DFT results

Measurements on Mg0.5Zn0.5O (alloy) find a band gap of 4.5 eV (film). Within HSE06@PBE, MgZnO2 (P4/mmm) (+3% shear, axes [001] and [100]) is found to have a calculated band-gap energy of 3.49 eV.

In the lab, SrTe (Fm-3m) at ambient pressure shows a smallest direct gap of 3.6 eV (optical spectroscopy). rock-salt SrTe (Fm-3m) (at 1 GPa) was studied in HSE06@PBE, where its calculated band-gap energy equals 2.33 eV.